MACE-MPA-0 (machine-learned potential) predicts that NbCo2Cu (P4/mmm) has an isotropic shear modulus μ (Hill approximation) of 60.50 GPa, a Hill-averaged Young's modulus of 166.5 GPa, a second-order elastic constant C11 of 264.5 GPa, a second-order elastic constant C12 of 243.2 GPa, a second-order elastic constant C13 of 168.5 GPa and a second-order elastic constant C33 of 322.4 GPa.
In the lab, AlSb (F-43m) shows a shear modulus of 32.5 GPa (isotropic average), a Young's modulus of 83 GPa (polycrystal, 298 K), a C11 of 87.7 GPa (cubic), a C12 of 44.27 GPa (single crystal, 300 K) and a C44 of 41.6 GPa (cubic ZnS structure). PBEsol predicts that AlSb has an isotropic shear modulus μ (Hill approximation) of 28.80 GPa, a Hill-averaged Young's modulus of 73.35 GPa, a second-order elastic constant C11 of 80.57 GPa, a second-order elastic constant C12 of 40.61 GPa, a second-order elastic constant C44 of 36.80 GPa and a largest normal-mode wavenumber at the simulation cell's Brillouin-zone center of 336.1 cm^-1.
PBEsol predicts that LuAsO4 (I4_1/amd) has an isotropic shear modulus μ (Hill approximation) of 64.15 GPa, a Hill-averaged Young's modulus of 168.0 GPa, a second-order elastic constant C11 of 257.9 GPa, a second-order elastic constant C12 of 46.54 GPa, a second-order elastic constant C13 of 100.6 GPa and a second-order elastic constant C33 of 340.6 GPa.
Experiment gives GaSb (F-43m) a shear modulus of 34.2 GPa (isotropic average of measured elastic constants), a Young's modulus of 88 GPa (zincblende, isotropic polycrystal average), a C11 of 88.5 GPa (cubic, 298 K), a C12 of 40.2 GPa (300 K), a C44 of 43.16 GPa (single crystal, 298 K) and a Poisson's ratio of 0.31 (zincblende). PET-OMAD-S (machine-learned potential) predicts that GaSb has an isotropic shear modulus μ (Hill approximation) of 25.92 GPa, a Hill-averaged Young's modulus of 65.89 GPa, a second-order elastic constant C11 of 70.53 GPa, a second-order elastic constant C12 of 36.63 GPa, a second-order elastic constant C44 of 34.46 GPa and a Poisson's ratio (Voigt–Reuss–Hill average) of 0.271.
PET-OMAD-S (machine-learned potential) gives half-Heusler NbFeSb an isotropic shear modulus μ (Hill approximation) of 71.15 GPa, a Hill-averaged Young's modulus of 184.8 GPa, a second-order elastic constant C11 of 289.6 GPa, a second-order elastic constant C12 of 84.95 GPa, a second-order elastic constant C44 of 55.58 GPa and a Poisson's ratio (Voigt–Reuss–Hill average) of 0.299.
LDA predicts that GaB2As2Sb (I-4m2) has an isotropic shear modulus μ (Hill approximation) of 75.48 GPa, a Hill-averaged Young's modulus of 182.7 GPa, a second-order elastic constant C11 of 215.9 GPa, a second-order elastic constant C12 of 27.93 GPa, a second-order elastic constant C13 of 66.23 GPa and a second-order elastic constant C33 of 195.1 GPa.
PET-OMAD-S (machine-learned potential) predicts that CuAl2-type Zr2Fe has an isotropic shear modulus μ (Hill approximation) of 24.99 GPa, a Hill-averaged Young's modulus of 69.98 GPa, a second-order elastic constant C11 of 171.8 GPa, a second-order elastic constant C12 of 118.9 GPa, a second-order elastic constant C13 of 77.90 GPa and a second-order elastic constant C33 of 166.5 GPa.
As measured, Ir (Fm-3m) has a shear modulus of 220 GPa (298 K), a Young's modulus of 510 GPa, a C11 of 580 GPa (single crystal, 300 K), a C12 of 242 GPa (single crystal, 300 K), a C44 of 270 GPa (0 K) and a Poisson's ratio of 0.26. MACE-MPA-0 (machine-learned potential) gives Ir an isotropic shear modulus μ (Hill approximation) of 227.7 GPa, a Hill-averaged Young's modulus of 584.0 GPa, a second-order elastic constant C11 of 706.2 GPa, a second-order elastic constant C12 of 317.5 GPa, a second-order elastic constant C44 of 253.2 GPa and a Poisson's ratio (Voigt–Reuss–Hill average) of 0.282.